Simulation summary

ordered GaP0.5As0.25Sb0.25 (R3m), (11-20)-oriented surface, slab thickness = 4.1 Å; PBE; conduction band minimum below the vacuum level: 3.72 eV
ordered Sn0.5Si0.5O2 (Cmmm), (010)-oriented surface, slab thickness = 16.1 Å; LAK; conduction band minimum below the vacuum level: 5.09 eV
ordered W0.5Mo0.5Se2 (Pmmn), two-dimensional (2D) nanosheet, 2 ML; HSEsol; conduction band minimum below the vacuum level: 3.80 eV
gallium monophosphide, (110)-oriented surface, slab thickness = 11.5 Å; RPBE; conduction band minimum below the vacuum level: 4.00 eV; vs measured: electron affinity = 3.74 eV ((110) face, photoemission ionisation energy less the band gap)
stishovite (silicon(IV) oxide), (001)-oriented surface, slab thickness = 5.4 Å; PBE; conduction band minimum below the vacuum level: 3.75 eV; vs measured: SiO2 (amorphous): electron affinity = 0.9 eV (298 K)
ordered GaSe0.5S0.5 (P-3m1), two-dimensional (2D) nanosheet, 2 ML; vdW-DF-C09; conduction band minimum below the vacuum level: 3.90 eV
ordered MgS0.5Se0.5 (P3m1), (11-20)-oriented surface, slab thickness = 8.3 Å; PBE; conduction band minimum below the vacuum level: 3.30 eV
δ-gallium monoselenide, two-dimensional (2D) nanosheet, 3 ML; PBEsol+D3(BJ); conduction band minimum below the vacuum level: 4.03 eV; vs measured: GaSe (phase not stated): electron affinity = 3.35 eV
ordered Ga0.2Al0.8P0.2Sb0.8 (R3m), (11-20)-oriented surface, slab thickness = 4.3 Å; PBEsol; conduction band minimum below the vacuum level: 3.78 eV
Cd2 Sb2 Sr1 (P-3m1), (11-20)-oriented surface, slab thickness = 9.4 Å; PBEsol; conduction band minimum below the vacuum level: 3.29 eV
ordered AlP0.6As0.4 (Imm2), (100)-oriented surface, slab thickness = 4.0 Å; r²SCAN; conduction band minimum below the vacuum level: 3.63 eV
Hg1 K1 Sb1 (P6_3/mmc), (11-20)-oriented surface, slab thickness = 4.8 Å; PBEsol; conduction band minimum below the vacuum level: 2.59 eV
ordered Mg0.75Zn0.25O (P4/mmm), (110)-oriented surface, slab thickness = 8.5 Å; PBE; conduction band minimum below the vacuum level: 2.55 eV
β-trisilicon tetranitride (P6_3/m), (0001)-oriented surface, slab thickness = 4.4 Å; optB88-vdW; conduction band minimum below the vacuum level: 4.84 eV; vs measured: Si3N4 (amorphous): electron affinity = 2 eV
monoclinic caustic soda, (010)-oriented surface, slab thickness = 5.1 Å; PBEsol; conduction band minimum below the vacuum level: 1.70 eV
scandium(III) oxide (R-3c), (0001)-oriented surface, slab thickness = 7.1 Å; PBEsol; conduction band minimum below the vacuum level: 3.56 eV